Q: What does r²SCAN give for LiSnF₅ [C2/c, monoclinic]?
A: The D_calc is 3.68 g/cc, the energy above the lowest-energy combination of other phases is 8 meV atom⁻¹ and the energy of cohesion is 4.17 eV per atom.

Task: estimate the r²SCAN result for Ta₅Ga₃ [I4/mcm, tetragonal].
Answer: D_calc 13.90 g/cc, energy above the lowest-energy combination of other phases 18 meV atom⁻¹, energy of cohesion 6.36 eV per atom and density of states at the Fermi level 0.52 per eV per atom

Q: What does r2SCAN+U give for CaFeF₅ [P2₁/c, monoclinic]?
A: The calculated smallest direct gap is 3.77 eV.

Q: What does r²SCAN give for the (310) facet of Ti₃Si₂ [P4/mbm, tetragonal]?
A: The γ_surf is 2.4 J m-2.

Q: What does HSE06 give for SiF₄ [I-43m, cubic]?
A: The calculated smallest direct gap is 10.96 eV.

Task: estimate the r²SCAN result for TiWP2 [P-6m2].
Answer: modulus of rigidity 118 GPa and modulus of elasticity in tension 294 GPa

Task: estimate the r²SCAN result for Cu₉Fe₉S₁₆ [P-42m, tetragonal] (remark: the magnetic order is undecided).
Answer: magnetic moment 0.1 Bohr magnetons per atom

Q: What does HSE06 give for Sr₂PbO₄ [Pbam, orthorhombic]?
A: The calculated smallest direct gap is 2.83 eV.
Experimentally, it has an optical gap of 1.75 eV (roughly, at room temperature, by diffuse reflectance, on a powder).

Q: What does r²SCAN give for CoTa₃S₆ [P6₃22, hexagonal] (remark: the magnetic order is undecided)?
A: The highest magnetic moment on any atom is 2.08 μB, the saturation magnetization is 0.00 T, the abs(P(EF)) is 0.00 % and the magnetic energy difference ΔE = E_other − EFM (lowest-energy other order) is -4 meV per magnetic atom.

Q: What does HSE06 give for Ra₂CuSeO₆ [I4/mmm, tetragonal]?
A: The calculated smallest direct gap is 1.88 eV, the D_calc is 8.47 g/cc and the energy above the lowest-energy combination of other phases is 212 meV atom⁻¹.

Q: What does r²SCAN give for tetragonal Heusler Rh₂MnSb?
A: The formation energy is -0.5 eV per atom.

Q: What does r2SCAN+rVV10 give for the (110) facet of LiZnPO₄·H₂O [Pna2₁, orthorhombic]?
A: The ionization energy is 6.8 eV.